the Mn-Pt-Cu compound MnPt4Cu3 (Pmmm, #47) was studied in r²SCAN, where its V/N equals 13.8 Å^3/atom.
Within MACE-MPA-0 (machine-learned potential), the Ti-Ru-Zn compound Ti3RuZn2 (P4/mmm, #123) (+1% [001] uniaxial strain) is found to have a V/N of 15.3 Å^3/atom.
D03 trimanganese silicide was studied in r²SCAN, where its V/N equals 12.2 Å^3/atom. When it is measured, the volume is 11.71 Å³/atom (diffraction).
the Mn-Ru compound Mn7Ru (I4/mmm, #139) was studied in GGA-PBEsol (remark: not the ground state; doubtful), where its V/N equals 10.8 Å^3/atom.
Within LDA, Ag2In4BiSbTe4 (C222, #21) is found to have a V/N of 33.2 Å^3/atom.
titanium molybdenum silicide (Ti3MoSi4) (Pmmm, #47) was studied in SOGGA, where its V/N equals 14.0 Å^3/atom.
Y2BiO2 (I4/mmm) (+2.4% uniaxial strain along [100]) was studied in GGA-PBEsol, where its V/N equals 19.8 Å^3/atom.
Within HISS, the La-Cu-Sn compound La3Cu2Sn4 (C2/m, #12) (-1% (100) biaxial strain) is found to have a V/N of 26.2 Å^3/atom.
Within PBEsol+D3, Se2I (C2/m) is found to have a V/N of 30.1 Å^3/atom.
Within rVV10, C3H6NSb (C2/c, #15) (at 4 GPa) is found to have a V/N of 9.8 Å^3/atom. As measured, C3H6NSb (C2/c) at ambient pressure has a volume of 12.48 Å³/atom (173 K, diffraction).
the Gd-Hg-Ga compound GdHgGa (P63/mmc, #194) (+1% [1-100] uniaxial strain) was studied in PET-OMat-S (machine-learned potential), where its V/N equals 23.3 Å^3/atom.
Mn2Fe9Co (P-6m2) was studied in MEAM (force field), where its V/N equals 11.8 Å^3/atom.
Within PET-MAD-S 1.6 (machine-learned potential), the Ba-Li-Zn compound Ba5LiZn4 (P4/mmm, #123) is found to have a V/N of 35.1 Å^3/atom.
Zr4SnC2Se (P-6m2, #187) was studied in GGA-PBEsol, where its V/N equals 16.8 Å^3/atom.
Within r²SCAN, Li3TaNb2Co3Al3 (Imm2, #44) (ordered Imm2 structure with 33% unlike-atom pairs) is found to have a V/N of 13.4 Å^3/atom.
ordered In0.5Al0.5Se (R-3m, #166) was studied in TM, where its V/N equals 22.8 Å^3/atom.